tetragonal BaPbZr2O6 (P4/mmm), uniaxial strain ∥ [110]: -3% by DFT (PBEsol) -> calculated min. direct gap 3.319 eV
orthorhombic Ni5Ga3 (Cmmm), uniaxial strain ∥ [001]: +1% by PET-OMAD-S (machine-learned potential) -> V/N 11.5 A^3/atom [experiment: unstrained Ni5Ga3 (Cmmm): volume 11.92 Å³/atom (diffraction)]
Pb2ZrTiO6 (Amm2) by SevenNet-l3i5 (machine-learned potential) -> enthalpy of formation -2.36 eV atom⁻¹
monoclinic Na4ZrCO6 (C2), biaxially strained by +1.5% in the (010) plane by PBE0@PBE -> calculated min. direct gap 5.884 eV
cubic ordered Ga0.25Al0.75N (P-43m), biaxially strained by +0.8% in the (001) plane by HSE06@PBE -> calculated min. direct gap 4.576 eV [experiment: Ga0.25Al0.75N (alloy, wurtzite, P63mc): band gap 5.25 eV (film, 300 K, deep-UV photoluminescence)]
trigonal Zn3SSeTe (P3m1) by RPBE -> directionally averaged hole effective mass (harmonic mean) 0.232 m_0
trigonal Li5AgCl6 (P-3m1) by DFT (PBE) -> electron band mass 0.75 m_0
TaNbO5 (Pm), -3% uniaxial strain along [001] by DFT (PBE) (remark: doubtful) -> electron band mass 0.82 m_0
LiCuSn (P63/mmc) by MACE-MPA-0 (machine-learned potential) -> lowest optical-branch frequency at the BZ center (negative for an imaginary mode) 34.77 cm^-1
BiSbBr6, free-standing 2D crystal by hybrid DFT (HSE06) -> calculated band-gap energy 3.30 eV
tetragonal KLiH2S2 (P-4m2) by PBE0@PBE -> calculated band-gap energy 4.87 eV
monoclinic YAl3N4 (Cm) by DFT (LDA) (remark: doubtful: it includes the strain energy of another functional's geometry) -> enthalpy of formation -1.53 eV atom⁻¹
trigonal PbZnSe2 (P3m1) by DFT (LDA) -> electron band mass 0.32 m_0
AgSn3 (P-6m2) by DFT (PBE) -> elastic-constant Debye temperature TD 123.9 K
Ga4As3Sb (Pmm2) by PET-OMat-S (machine-learned potential) -> elastic-constant Debye temperature TD 294.9 K
trigonal LuY2Ni3Sb3 (P3m1) by PET-MAD-S 1.6+D3(BJ) (machine-learned potential) -> V/N 20.4 A^3/atom
Mg2Cd2SeTe3 (Fmm2) by DFT (PBEsol) -> lowest optical-branch frequency at the BZ center (negative for an imaginary mode) 41.58 cm^-1, average high-frequency dielectric constant 6.785, long-wavelength index of refraction (isotropic average) 2.605
HfVS4 (P-4m2) by SevenNet-0 (machine-learned potential) (remark: doubtful) -> V/N 17.9 A^3/atom
trigonal InBNP (P3m1) by PBE+D4 -> V/N 13.8 A^3/atom
Sc3C2I (P-3m1), on the lattice of Y3C2I by DFT (PBE) -> electron band mass 0.74 m_0
cubic Ti3Ga (Fm-3m) by DFT (PBEsol) -> DOS within ~0.2 eV of EF 1.232 states/eV per atom, average band velocity magnitude at EF 2.063 10⁵ m/s, electron spin polarization in an energy window around EF 0.54 %, arithmetic mean of the Voigt and Reuss shear moduli 35.42 GPa, Young's modulus (Voigt–Reuss–Hill average) 96.98 GPa, maximum atom-resolved spin moment 0.661 μB
NbP (I41md) by WC -> enthalpy of formation -1.09 eV atom⁻¹
In5AlN5P (P3m1) by DFT (LDA) -> enthalpy of formation -0.27 eV atom⁻¹
Sc3Ga2AlN6 (Cm) by PET-OMat-S (machine-learned potential) -> incompressibility 129 GPa